La3Te4 (I-43d): theory against experiment

Grüneisen parameter at 300 K. Calculations give 2.06 with a learned potential, quasi-harmonic to first order, on a structure that the potential relaxed and DFT didn't. Experiment gives 1.76 (295 K, experimental thermodynamic value from Delaire et al. 2009).